Simulation summary

crystal  symmetry  system  theory  remark  result  experiment
Mg2Cd3SeTe4  Cm  on the lattice of Mg2Zn3SeTe4  vdW-DF-cx  -  computed min. direct gap 0.885 eV  -
Al$_{2}$S$_{3}$  R$\bar{3}$c, No. 167  -  DFT (LDA)  -  cell volume per atom 16.8 Å³ per atom  -
AlGa3O6  Cm  -  DFT-PBEsol  -  length of lattice vector a 12.15 Å; b-axis lattice constant 3.007 Å; lattice parameter c 5.777 Å; mass density 5.386 g/cm^3; mean nearest-neighbour distance 1.858 Å; β (conventional cell) 104.0 deg  -
Sn$_{3}$GeSi$_{2}$N$_{8}$  Pm, No. 6  -1% [001] uniaxial strain  SevenNet-0 (machine-learned potential)  -  strain energy per atom 0.516 meV per atom; σ (uniaxial, tension positive) -1.172 GPa  -
Ta$_{2}$Nb$_{3}$TiC$_{6}$  Pm, No. 6  -1.2% [010] uniaxial strain  PET-OMat-S (machine-learned potential)  -  strain energy per atom 1.881 meV per atom; σ (uniaxial, tension positive) -4.672 GPa  -
BiTe  R$\bar{3}$m, No. 166  ε$_{biax}$ = -0.5% in the (0001) plane  MACE-MPA-0 (machine-learned potential)  doubtful: it relaxed to a cell whose proportions differ from the given one's by over 8%  strain energy per atom 0.029 meV per atom; mean in-plane stress (negative in compression) -0.027 GPa  -
β-Si$_{3}$N$_{4}$  -  -  DFT-PBEsol  -  cell volume per atom 10.6 Å³ per atom  volume 10.42 Å³/atom (diffraction)
2H-SnS$_{2}$  -  ε$_{biax}$ = -2.4% in the (0001) plane  PBE+D3(BJ)  without LO-TO splitting  top zone-centre optical mode 352 cm-1  unstrained SnS2 (P-3m1): highest zone-centre phonon 339 cm⁻¹ (single crystal, room-temperature far-infrared reflectivity)